Computed values

Sc5Zn2Sb (space group Cmcm, No. 63) by DFT-r2SCAN → volume per atom 21.6 Å³ per atom
YVO2(SeO3)2 (space group P21/c) by DFT-HSE06 → computed smallest direct gap 4.15 eV, crystallographic density Dx 3.55 g/cm³, decomposition energy (negative if stable) -2 meV per atom; vs measured: YVO2(SeO3)2 (Aem2): band gap = 2.7 eV (powder, UV-vis diffuse reflectance); YVO2(SeO3)2 (phase not stated): density = 4.571 g/cm³ (orthorhombic, space group Amb2 setting, X-ray diffraction)
Pd3Te2Se6 (space group R-3, No. 148) by DFT-r2SCAN → magnetic moment 0.00 μ_B/atom
Cu2CdSiTeSe3 (space group Cm, No. 8), bands: hse06, direction: fastest, kelvin: 300, field: 100, length: 50, height: 0.09 by ensemble Monte Carlo (on r²SCAN's valleys corrected by HSE06, with an input set by hand) (remark: with an input chosen by hand) → peak electron drift velocity 1.16 10⁷ cm/s, field E at which electron vd reaches 90% of v_max 15 kV/cm, relative decrease in electron velocity between the peak-velocity field and twice that field 18 %, electron vd (100 kV/cm) 0.72 10⁷ cm/s, average energy per electron in an electric field of 100 kV/cm 0.591 eV, electron ⟨v⟩ over the first 50 nm travelled at F = 100 kV/cm 2.66 10⁷ cm/s
kotoite-type manganese orthoborate by PBEsol+DMFT at 600 K with no U on the anions → E(α = 5 μm⁻¹) in DMFT (insulator) 4.8 eV, DMFT absorption coefficient at 633 nm 0.0 per μm, DMFT reflectance at 633 nm 9 %, PM-state gap in the DMFT optical-response calculation 3.0 eV, DMFT solar absorptance of an insulating film 200 nm thick 0.00 %
CdAsP (space group C2, No. 5), temperature: 300, mass of: P, mass: 121.8 by Boltzmann equation in r²SCAN+rVV10, with P's mass set to 121.8 → r2SCAN Boltzmann-transport lattice thermal conductivity κ_lat at 300 K, averaged over x, y and z, with the mass of one element artificially changed 3.97 W m⁻¹ K⁻¹, r2SCAN Boltzmann-transport lattice thermal conductivity κl along the best-conducting direction at 300 K after mass substitution on one element 5.82 W m⁻¹ K⁻¹, lowest directional κL at 300 K (r2SCAN, phonon BTE, mass of one element altered) 3.04 W m⁻¹ K⁻¹, r2SCAN-BTE phonon thermal conductivity anisotropy factor (highest/lowest direction) at 300 K after changing the atomic mass of one element 1.92, mean phonon thermal conductivity of the isotopically pure crystal at 300 K from the Boltzmann transport equation in r2SCAN, with the mass of one element altered 4.00 W m⁻¹ K⁻¹, mean fractional linewidth ⟨Γ/ω⟩ at T = 300 K from the phonon BTE (r2SCAN, one element assigned a different mass) 1.70 %
TeSe5 (space group C2, No. 5) by rev-vdW-DF2 → volume per atom 26.5 Å³ per atom
Cu3Nb2O8 (space group P-1, No. 2) by DFT-r2SCAN → shear modulus μ 54 GPa, Young's modulus 140 GPa